Crystal & Space group & System & Method & Result & experimental value \\
\hline
monoclinic Cr$_2$NiS$_4$ & C2/m, monoclinic & - & DFT (PBE) & E$_f$ -0.6 eV per atom & - \\
KFeBr3 & Pnma & - & r2SCAN+U+rVV10 & maximum altermagnetic spin splitting 0.07 eV; avg. altermagnetic splitting ΔE$_{avg}$ 0.006 eV; E(lowest non-altermagnetic order) − E(lowest altermagnetic order) 0.1 meV per magnetic atom & - \\
monoclinic Pt$_5$C$_2$O$_2$Cl$_{10}$ & Cm, monoclinic & - & r2SCAN+D4 & E$_f$ -0.6 eV per atom & - \\
orthorhombic ordered Na$_{0.8}$Li$_{0.2}$I$_{0.2}$Br$_{0.8}$ & Cmc2$_1$, orthorhombic & - & DFT (PBE) & E$_f$ -1.5 eV per atom & - \\
orthorhombic UCrO$_6$ & Cccm, orthorhombic & treated as non-magnetic & r2SCAN+U & mass per unit volume 4.08 g/cm^3 & - \\
CsBaF3 & R-3 & - & DFT (r2SCAN) & theoretical bandgap energy 6.4 eV & - \\
tetragonal UPTe & I4/mmm, tetragonal & - & r2SCAN+rVV10 & mass per unit volume 9.14 g/cm^3; energy relative to competing phases -8 meV per atom; cohesive energy 5.02 eV per atom; electronic DOS g(E$_F$) 0.29 per eV per atom & - \\
tetragonal LiGaS$_2$ (lithium thiogallate) & I$\bar{4}$2d, tetragonal & - & hybrid DFT (HSE06) & theoretical bandgap energy 4.3 eV & LiGaS2 (orthorhombic Pna21): band gap = 4.15 eV (single crystal, optical absorption) \\
monoclinic CrAgOF$_5$ & Cm, monoclinic & - & DFT (r2SCAN) & largest atom-resolved magnetic moment 0.73 Bohr magnetons; saturation magnetization 0.00 T & - \\
MnNi3N & Pm-3m & - & DFT (r2SCAN) & volume 11 Å^3/atom & - \\
tetragonal CoSO$_4$ (cobalt(II) sulfate) & I$\bar{4}$, tetragonal & - & r2SCAN+U & E$_f$ -1.5 eV per atom & CoSO4 (phase not stated): formation enthalpy = -205.5 kcal/mol (298 K) \\
tetragonal Al$_3$Tm$_5$ & I4/mcm, tetragonal & - & a learned potential, on a structure that the potential relaxed and DFT didn't & mean atomic volume of the structure optimised with a machine-learned potential and not with DFT 24.52 Å^3/atom; MLIP formation energy (MLIP-relaxed structure, no DFT relaxation) -0.328 eV per atom; MLIP energy above competing phases (MLIP-relaxed structure, no DFT relaxation) 17 meV per atom & - \\